Q: What does DFT (PBEsol) give for rhombohedral La₂CdMoO₆ (No. 148)?
A: The V/N is 13.7 Å³ per atom.

Q: What does r2SCAN+rVV10 give for ZrHf2S4Se2 (P3m1) (+1% biaxial strain in the (0001) plane, other dimensions held)?
A: The average electron effective mass is 0.61 m0.

Task: estimate the DFT (PBEsol) result for tetragonal TeMoO<sub>6</sub> (P4/mmm) (pressurized to 6 GPa).
Answer: V/N 13.3 Å³ per atom

Task: estimate the CHGNet 0.3.0 (machine-learned potential) result for trigonal In<sub>4</sub>AlBN<sub>6</sub> (P3m1) (pressurized to 4 GPa).
Answer: V/N 13.1 Å³ per atom

Q: What does r2SCAN+rVV10 give for orthorhombic Ta<sub>2</sub>Mo<sub>2</sub>GeSi<sub>7</sub> (Imm2)?
A: The mean density of states in a window of roughly ±0.4 eV centred on E<sub>F</sub> is 0.269 states/eV per atom.

Q: What does DFT (PBEsol) give for tetragonal VSi<sub>5</sub>C<sub>6</sub> (P-4m2) (+2.25% [001] uniaxial strain, lateral dimensions fixed)?
A: The mean NN distance is 1.908 angstrom, the shortest C–neighbor distance in the first coordination shell is 1.900 angstrom and the largest C–ligand distance in the first coordination shell is 1.955 angstrom.

Task: estimate the DFT (PBEsol) result for Sn4GeC3 (P-43m).
Answer: heat of formation 0.79 eV atom⁻¹

Task: estimate the SCAN result for orthorhombic MoTi<sub>2</sub>Al<sub>6</sub> (C222).
Answer: V/N 16.0 Å³ per atom

Task: estimate the WC result for TiZrN2 (P-6m2).
Answer: mean density of states in a window of roughly ±0.2 eV centred on E<sub>F</sub> 0.272 states/eV per atom and ⟨v<sub>F</sub>⟩ 4.281 10⁵ m/s

Q: What does WC give for δ-AuSn (P63/mmc)?
A: The V/N is 22.6 Å³ per atom.
In experiments on AuSn (P63/mmc), the volume is 22.35 Å³/atom (diffraction).

Task: estimate the DFT (PBE) result for tetragonal Fe<sub>2</sub>Pt<sub>2</sub>Co<sub>3</sub> (I4/mmm) (biaxially strained by -1.5% in the (100) plane).
Answer: computed energy gap 0.00 eV

Q: What does DFT (PBEsol) give for B1 NaF?
A: The mass density is 2.812 g/cc, the mean NN distance is 2.314 angstrom, the a-axis lattice constant is 4.629 angstrom and the average of the 6 shortest interatomic distances from the Na site is 2.314 angstrom.
As measured, it has a density of 2.78 g/cm³ (villiaumite) and a = 4.62 Å (298 K).